Computed values

In experiments on BaSrTi2O6 (alloy, Pm-3m), the smallest direct gap is 3.96 eV (film, optical transmittance). Calculations on BaSrTi2O6 (BST50) [P4/mmm] (cell parameters taken from BaSrHf2O6) with PBE yield a theoretical minimum vertical band gap of 1.701 eV.